{"formula": "wurtzite SiGe", "sg": "P63mc", "xc": "GGA-PBEsol", "volume [Å³ per atom]": 21.2}
{"formula": "CuPbVF7", "sg": "C2", "xc": "PBE+U", "volume [Å³ per atom]": 13.9}
{"formula": "barium aluminum zirconium oxide (BaAl2ZrO6)", "sg": "P4/mmm, no. 123", "xc": "rigid-ion Morse (force field)", "volume [Å³ per atom]": 10.6}
{"formula": "GeBi2Sb2Te7", "sg": "P-3m1", "case": "+1% biaxial strain in the (0001) plane", "xc": "rev-vdW-DF2", "volume [Å³ per atom]": 32.7}
{"formula": "IrCoNiAl3", "sg": "P4mm", "xc": "PET-OMat-S (machine-learned potential)", "volume [Å³ per atom]": 12.5}
{"formula": "R8 Ge", "xc": "MACE-MPA-0 (machine-learned potential)", "volume [Å³ per atom]": 21.6, "observed": "Ge (Fd-3m): volume = 22.64 Å³/atom (298 K, diffraction)"}
{"formula": "L21 AuAgZn2", "case": "+0.8% (001) biaxial strain", "xc": "SevenNet-l3i5 (machine-learned potential)", "volume [Å³ per atom]": 16.2, "observed": "unstrained AuAgZn2 (Fm-3m): volume = 15.60 Å³/atom (diffraction)"}
{"formula": "zinc-blende AlP", "sg": "F-43m, no. 216", "xc": "GFN1-xTB (tight binding)", "volume [Å³ per atom]": 21.5}
{"formula": "NiAs-type NiBi", "sg": "P6_3/mmc, no. 194", "case": "-1% [0001] uniaxial strain", "xc": "PET-OMAD-S (machine-learned potential)", "volume [Å³ per atom]": 18.8}
{"formula": "indium aluminum nitride (InAl3N4)", "sg": "Cm, no. 8", "xc": "GGA-PBE", "volume [Å³ per atom]": 11.9}
{"formula": "ThVB4", "sg": "Cmmm", "xc": "r²SCAN", "volume [Å³ per atom]": 11.0}
{"formula": "Si5C4Ge", "sg": "P3m1, no. 156", "xc": "rev-vdW-DF2", "volume [Å³ per atom]": 12.6}
{"formula": "BN", "sg": "Fmm2, no. 42", "case": "+1.2% (010) biaxial strain", "xc": "r2SCAN+rVV10", "volume [Å³ per atom]": 9.1, "observed": "unstrained BN (F-43m): volume = 5.91 Å³/atom (diffraction)"}
{"formula": "lithium silver nickel fluoride (LiAgNiF4)", "sg": "P4_122, no. 91", "xc": "PBE+U", "volume [Å³ per atom]": 13.2}
{"formula": "zinc-blende GaP", "case": "+2% [110] uniaxial strain", "xc": "PBE+D3", "volume [Å³ per atom]": 20.7, "observed": "unstrained GaP (F-43m): volume = 20.24 Å³/atom (diffraction)"}
{"formula": "CaBe3O4", "sg": "P-62c", "xc": "revPBE", "volume [Å³ per atom]": 10.2}
{"formula": "platinum sulfide (PtS2)", "sg": "P-3m1, no. 164", "xc": "LDA", "volume [Å³ per atom]": 16.5, "observed": "volume = 18.26 Å³/atom (diffraction)"}
{"formula": "Hf4Sn3", "sg": "P6/mmm", "xc": "PET-OMat-S (machine-learned potential)", "volume [Å³ per atom]": 22.3}
{"formula": "anhydrite (CaSO4)", "case": "+1.6% [100] uniaxial strain", "xc": "GGA-PBEsol", "volume [Å³ per atom]": 12.8, "observed": "unstrained CaSO4 (Cmcm): volume = 12.72 Å³/atom (diffraction)"}
{"formula": "manganese tin nitride (Mn3SnN)", "sg": "P-4m2, no. 115", "xc": "MACE-MPA-0 (machine-learned potential)", "volume [Å³ per atom]": 12.5}
{"formula": "Sn4CuAu3 intermetallic", "sg": "P-3m1, no. 164", "case": "-2% (0001) biaxial strain", "xc": "GGA-PBE", "volume [Å³ per atom]": 22.1}
{"formula": "Zn2SeTe", "sg": "P-4m2", "xc": "GGA-PBE", "volume [Å³ per atom]": 26.5}
{"formula": "zinc tin nitride (ZnSnN2)", "sg": "P3m1, no. 156", "xc": "GGA-PBEsol", "volume [Å³ per atom]": 13.5}
{"formula": "hexagonal diamond Si", "sg": "P6_3/mmc, no. 194", "case": "-0.5% (10-10) biaxial strain", "xc": "spline MEAM (force field)", "volume [Å³ per atom]": 19.9, "observed": "unstrained Si (Fd-3m): volume = 20.02 Å³/atom (300 K, diffraction)"}